{"formula": "Al2SnTe", "sg": "I-42d, no. 122", "xc": "HSE06+D3", "volume [Å³/atom]": 29.0}
{"formula": "ordered Hf0.75Zr0.25C", "sg": "Pm-3m, no. 221", "xc": "r2SCAN meta-GGA", "volume [Å³/atom]": 12.6}
{"formula": "HfWTe", "sg": "P4/nmm", "xc": "r2SCAN meta-GGA", "volume [Å³/atom]": 24.6}
{"formula": "UNpTi", "sg": "P-6m2, no. 187", "xc": "r2SCAN meta-GGA", "volume [Å³/atom]": 18.0}
{"formula": "ScMo6As2Se6", "sg": "R-3, no. 148", "xc": "r2SCAN meta-GGA", "volume [Å³/atom]": 19.9}
{"formula": "zirconium silicate", "sg": "Cmcm, no. 63", "xc": "r2SCAN meta-GGA", "volume [Å³/atom]": 12.4, "measured": "ZrSiO4 (I41/amd): volume = 10.94 Å³/atom (diffraction)"}
{"formula": "VO", "sg": "Pbcm", "xc": "r2SCAN meta-GGA", "volume [Å³/atom]": 9.7, "measured": "VO (Fm-3m): volume = 8.74 Å³/atom (diffraction)"}
{"formula": "BaMg4SnBi2", "sg": "R-3m, no. 166", "xc": "HSE06 hybrid DFT", "volume [Å³/atom]": 31.0}
{"formula": "SrCa3Al3Si5", "sg": "P3m1", "xc": "r2SCAN meta-GGA", "volume [Å³/atom]": 22.4}
{"formula": "PdCuBe4", "sg": "F-43m, no. 216", "xc": "r2SCAN meta-GGA", "volume [Å³/atom]": 9.4}
{"formula": "CuScSe2", "sg": "C2/m, no. 12", "xc": "r2SCAN meta-GGA", "volume [Å³/atom]": 21.0}
{"formula": "RhInP", "sg": "F-43m, no. 216", "xc": "r2SCAN meta-GGA", "volume [Å³/atom]": 18.2}
{"formula": "ScTiN2", "sg": "Fd-3m, no. 227", "xc": "r2SCAN meta-GGA", "volume [Å³/atom]": 10.3}
{"formula": "In2Al3As5", "sg": "C2", "xc": "r²SCANh", "volume [Å³/atom]": 24.7}
{"formula": "vaterite lutetium borate", "sg": "C2/c, no. 15", "xc": "r2SCAN meta-GGA", "volume [Å³/atom]": 10.4, "measured": "LuBO3 (R-3c): volume = 11.31 Å³/atom (diffraction)"}
{"formula": "Cs3Na2TlV2O8", "sg": "Pm, no. 6", "xc": "r2SCAN meta-GGA", "volume [Å³/atom]": 19.0}
{"formula": "AgScV2Te4", "sg": "P21/m, no. 11", "xc": "HSE06 hybrid DFT", "volume [Å³/atom]": 25.8}
{"formula": "LaTcO5", "sg": "Cc, no. 9", "xc": "r2SCAN meta-GGA", "volume [Å³/atom]": 15.4}
{"formula": "Hg2TaNbH2S4", "sg": "P3m1", "xc": "r²SCAN+rVV10", "volume [Å³/atom]": 17.5}
{"formula": "molybdenum trioxide", "sg": "P212121, no. 19", "xc": "HSE06 hybrid DFT", "volume [Å³/atom]": 12.4, "measured": "MoO3 (Pnma): volume = 12.69 Å³/atom (diffraction)"}
{"formula": "GeTa2O6", "sg": "C2/c, no. 15", "xc": "r2SCAN meta-GGA", "volume [Å³/atom]": 12.6}
{"formula": "NaCuO", "sg": "C2/m, no. 12", "xc": "r2SCAN meta-GGA", "volume [Å³/atom]": 16.5, "measured": "NaCuO (I4/m): volume = 15.31 Å³/atom (diffraction)"}
{"formula": "cubic barium metaplumbate", "xc": "r2SCAN meta-GGA", "volume [Å³/atom]": 15.8, "measured": "BaPbO3 (C2/m): volume = 15.47 Å³/atom (diffraction)"}
{"formula": "NbSbO5", "sg": "Cc", "xc": "HSE06 hybrid DFT", "volume [Å³/atom]": 11.8}
{"formula": "HoRh3B2", "sg": "P6/mmm", "xc": "r2SCAN meta-GGA", "volume [Å³/atom]": 13.0}
{"formula": "Na7CN2", "sg": "P4/mmm", "xc": "r2SCAN meta-GGA", "volume [Å³/atom]": 24.1}
{"formula": "Cu2GaBS4", "sg": "Pna21, no. 33", "xc": "r2SCAN meta-GGA", "volume [Å³/atom]": 16.2}
{"formula": "PdSn2S6", "sg": "P-31m, no. 162", "xc": "HSE06+D3", "volume [Å³/atom]": 20.6}
{"formula": "Ag3Zn3In", "sg": "I4mm, no. 107", "xc": "r2SCAN meta-GGA", "volume [Å³/atom]": 16.8}
{"formula": "Li4Al3Ge3Nb5O25", "sg": "P1, no. 1", "xc": "r2SCAN meta-GGA", "volume [Å³/atom]": 11.3}
{"formula": "W15O42(PO4)2", "sg": "R-3, no. 148", "xc": "r2SCAN meta-GGA", "volume [Å³/atom]": 16.0}
{"formula": "nickel metavanadate", "sg": "P21/c, no. 14", "xc": "r2SCAN meta-GGA", "volume [Å³/atom]": 10.1, "measured": "NiV2O6 (P-1): volume = 10.88 Å³/atom (diffraction)"}